ZrTaNb₄N₆ in C2/m, +1% biaxial strain in the (100) plane / r2SCAN / density of states within about 0.4 eV of the Fermi level 0.292 states/eV per atom / energy relative to the unstrained cell 3.005 meV/atom / mean in-plane stress, positive in tension 4.562 GPa
WS₂, sheet / PBEsol / electron affinity 3.80 eV
orthorhombic MgSiN₂ in Pna2₁ / revPBE+D3(BJ) / calculated smallest direct gap 4.503 eV; vs experiment: MgSiN2 (Pna21): smallest direct gap 6.35 eV (film, optical transmittance)
HfZrTa₂S₈ in P2/m, -2% uniaxial strain along [010] / PBE+D3(BJ) / calculated band gap 0.00 eV